DFT results

AM05 run on Ga2AgLiS4 [I-42m, No. 121] finished: energy of formation = -0.71 eV/atom
MACE-MPA-0 (machine-learned potential) run on Al2CuLiO4 [R-3m, No. 166], 1 + 1 superlattice finished: energy of formation = -2.41 eV/atom
GGA-PBEsol run on InAu2Zr3 [P4/mmm, No. 123] finished: energy of formation = -0.50 eV/atom
PET-MAD-S 1.6 (machine-learned potential) run on AlPtNb [F-43m, No. 216] finished: energy of formation = -0.75 eV/atom
PET-OMat-S (machine-learned potential) run on In2AlP2Sb [P3m1] finished: energy of formation = -0.18 eV/atom
HSE run on Cu4P [I4/m, No. 87] finished: energy of formation = 0.00 eV/atom
r²SCAN run on Mn2Sn2S3Te [Pm, No. 6] finished: energy of formation = -0.61 eV/atom
GGA-PBEsol run on PdZr2As3 [P-4m2, No. 115] finished: energy of formation = -0.88 eV/atom
r2SCAN-L run on Ga2Co2Sr [I4/mmm, No. 139] (remark: doubtful: it includes the strain energy of another functional's geometry) finished: energy of formation = -0.22 eV/atom
LDA run on Zr3S5Te [P31m, No. 157] finished: energy of formation = -1.54 eV/atom
HSE06+D3(BJ) run on GaI2 [C2/m, No. 12] finished: energy of formation = -0.81 eV/atom
r²SCAN run on Ag2LaZn [R-3m, No. 166] finished: energy of formation = -0.23 eV/atom
MACE-MPA-0+D3(BJ) (machine-learned potential) run on ZrCaO3 [R-3c, No. 167] finished: energy of formation = -3.47 eV/atom; vs observed: ZrCaO3 (Pnma): formation enthalpy = -1767 kJ/mol (298 K, Kubaschewski's thermochemical tables)
MACE-MPA-0 (machine-learned potential) run on NbVP [P-62m] finished: energy of formation = -0.90 eV/atom
SevenNet-l3i5 (machine-learned potential) run on Ag2ScMg [Fm-3m, No. 225] finished: energy of formation = -0.29 eV/atom
PET-OMAD-S (machine-learned potential) run on Li2GeSSe2 [Cmc21] finished: energy of formation = -0.80 eV/atom
HSE run on SnZn2Se4 [P-42m, No. 111] finished: energy of formation = -0.65 eV/atom
LAK run on CdGa2GeAs4 [I-42m] (remark: doubtful: it includes the strain energy of another functional's geometry) finished: energy of formation = -0.30 eV/atom
GGA-PBEsol run on NiV3Nb2 [R-3m, No. 166] finished: energy of formation = -0.11 eV/atom
MACE-MPA-0 (machine-learned potential) run on CaPtAu2 [P4/mmm] finished: energy of formation = -0.55 eV/atom
r2SCAN+D3(BJ)+SOC run on AuMgKSe2 [P2/c, No. 13] finished: energy of formation = -1.07 eV/atom
vdW-DF2 run on SnZnNa2SeTe3 [Cm, No. 8] finished: energy of formation = -0.61 eV/atom
r²SCAN run on AlGaNAs [Pmn21, No. 31] finished: energy of formation = -0.42 eV/atom
r²SCAN run on Ni2Cl5F3 [Cm, No. 8] (remark: not the ground state; doubtful) finished: energy of formation = -0.89 eV/atom
OFR2 run on Ti2Mo2CN3 [Imm2] (remark: doubtful: it includes the strain energy of another functional's geometry) finished: energy of formation = -1.02 eV/atom
OFR2 run on Pd2YAs2 [P-3m1, No. 164] finished: energy of formation = -0.84 eV/atom
rev-vdW-DF2 run on Hg6MgSe5Te2 [R3m, No. 160] (remark: doubtful: it includes the strain energy of another functional's geometry) finished: energy of formation = -0.23 eV/atom
optB88-vdW run on RuVSi [I4mm, No. 107] finished: energy of formation = -0.39 eV/atom
HSE run on In4PBiSb2 [R3m, No. 160] finished: energy of formation = -0.16 eV/atom
r2SCAN+SOC run on Pd4VTa5 [Cmmm, No. 65] finished: energy of formation = -0.29 eV/atom
PET-MAD-S 1.6 (machine-learned potential) run on RhRuSrAs2 [I-4m2, No. 119] finished: energy of formation = -0.86 eV/atom
GGA-PBEsol run on InAgSn [P4/nmm, No. 129] finished: energy of formation = 0.01 eV/atom